First-principles data

## PbTaO3Se [Amm2]
MACE-MPA-0 (machine-learned potential) results
remark: without LO-TO splitting
ω_max(Γ): 742 cm-1

## ordered Nb0.5Ta0.5 [#65]
DFT (PBEsol) results
remark: without LO-TO splitting
ω_max(Γ): 171 cm-1

## InAlN2 [P3m1], -1% biaxial strain in the (0001) plane
DFT-LDA results
remark: without LO-TO splitting
ω_max(Γ): 731 cm-1

## LaRh3B [#221], uniaxially strained by +2.25% along [001]
DFT (r2SCAN) results
remark: without LO-TO splitting
ω_max(Γ): 467 cm-1

## Cs2PdC2 [#164]
DFT (PBE) results
remark: without LO-TO splitting
ω_max(Γ): 1814 cm-1
experimental value: highest zone-centre phonon = 1841 cm⁻¹ (powder, Raman)

## chalcopyrite copper gallium diselenide [#122], under biaxial strain of +0.8% in the (001) plane
DFT (PBEsol) results
remark: without LO-TO splitting
ω_max(Γ): 240 cm-1
experimental value: unstrained CuGaSe2 (chalcopyrite, I-42d): highest zone-centre phonon = 273 cm⁻¹ (single crystal, E mode, Raman)

## rock-salt CdTe [Fm-3m]
WC results
remark: without LO-TO splitting
ω_max(Γ): 93 cm-1
experimental value: CdTe (F-43m): highest zone-centre phonon = 141 cm⁻¹ (Raman scattering)

## BeCo [#221]
DFT (PBE) results
remark: without LO-TO splitting
ω_max(Γ): 523 cm-1

## TaSe2 (tantalum diselenide), 2D slab, +1.5% uniaxial strain along the shortest lattice vector, other dimensions fixed
DFT (PBEsol) results
remark: without LO-TO splitting
ω_max(Γ): 255 cm-1

## Ba2SnTi3O9 [#123]
DFT (PBEsol) results
remark: without LO-TO splitting
ω_max(Γ): 718 cm-1

## InAlMgO4 [#160]
DFT (PBE) results
remark: without LO-TO splitting
ω_max(Γ): 683 cm-1

## ordered Sn0.5Ge0.25Si0.25 [#115], pressure: 4.5 GPa
DFT (PBEsol) results
remark: without LO-TO splitting
ω_max(Γ): 362 cm-1

## Cu3TeS3Cl [R3m], -1.6% biaxial strain in the (10-10) plane
DFT (PBE) results
remark: without LO-TO splitting
ω_max(Γ): 337 cm-1
experimental value: unstrained Cu3TeS3Cl (R3m): highest zone-centre phonon = 359 cm⁻¹ (powder, Raman)

## AlNO4 [#82]
DFT (PBE) results
remark: without LO-TO splitting
ω_max(Γ): 917 cm-1

## CuPt-ordered GaAlAs2 [R3m], +3% uniaxial strain along [1-100], other dimensions held
DFT (PBE) results
remark: without LO-TO splitting
ω_max(Γ): 341 cm-1

## 2H-copper gallium oxide, under biaxial strain of -1% in the (0001) plane
DFT (r2SCAN) results
remark: without LO-TO splitting
ω_max(Γ): 772 cm-1
experimental value: unstrained CuGaO2 (rhombohedral delafossite, R-3m): highest zone-centre phonon = 729 cm⁻¹ (Raman spectroscopy)

## δ′-niobium nitride [#194], under biaxial strain of +1% in the (0001) plane
DFT (PBE) results
remark: without LO-TO splitting
ω_max(Γ): 634 cm-1

## 4H-silicon carbide, under biaxial strain of +0.75% in the (0001) plane
DFT (PBE) results
remark: without LO-TO splitting
ω_max(Γ): 887 cm-1
experimental value: unstrained SiC (3C (zinc blende), F-43m): highest zone-centre phonon = 797.5 cm⁻¹ (292 K, FTIR reflectance)

## AgLiClBr [P3m1], +1% biaxial strain in the (10-10) plane
PET-OMAD-S (machine-learned potential) results
remark: without LO-TO splitting
ω_max(Γ): 274 cm-1

## AlBNP [#187], under biaxial strain of -0.8% in the (0001) plane
PBE+D3(BJ) results
remark: without LO-TO splitting
ω_max(Γ): 1052 cm-1

## ZrGeO4 (zirconium germanate) [#13]
MACE-MPA-0 (machine-learned potential) results
remark: without LO-TO splitting
ω_max(Γ): 777 cm-1
experimental value: ZrGeO4 (I41/a): highest zone-centre phonon = 802 cm⁻¹ (powder, Raman spectroscopy)

## Zr3Sn [Fm-3m], +1.5% uniaxial strain along [111]
SevenNet-0 (machine-learned potential) results
remark: without LO-TO splitting
ω_max(Γ): 145 cm-1

## Na2ZnHfO4 [C2/m], +2.4% shear strain between [010] and [100]
DFT (r2SCAN) results
remark: without LO-TO splitting
ω_max(Γ): 620 cm-1

## PtAu3Sn4 [#10]
PET-OMAD-S (machine-learned potential) results
remark: without LO-TO splitting
ω_max(Γ): 186 cm-1

## MgHg3Zn2O6 [P3m1]
rVV10 results
remark: without LO-TO splitting
ω_max(Γ): 589 cm-1

## ordered Hg0.25Zn0.75Te [#156]
PBE+D3 results
remark: without LO-TO splitting
ω_max(Γ): 220 cm-1

## AgTe2Se [#139], uniaxially strained by -1.5% along [001]
DFT (PBEsol) results
remark: without LO-TO splitting
ω_max(Γ): 141 cm-1

## 1T-HfSe2 [P-3m1]
optB88-vdW results
remark: without LO-TO splitting
ω_max(Γ): 213 cm-1

## GeBiSb3Te7 [#156]
rVV10 results
remark: without LO-TO splitting
ω_max(Γ): 156 cm-1

## La5ScO9 [#156]
SevenNet-l3i5 (machine-learned potential) results
remark: without LO-TO splitting
ω_max(Γ): 615 cm-1

## NiAs-type SnCu [#194], uniaxially strained by -1.5% along [0001]
DFT-LDA results
remark: without LO-TO splitting
ω_max(Γ): 272 cm-1

## zircon-type lanthanum phosphate
DFT (PBEsol) results
remark: without LO-TO splitting
ω_max(Γ): 998 cm-1
experimental value: LaPO4 (P21/c): highest zone-centre phonon = 1092 cm⁻¹ (powder, 295 K, infrared absorption)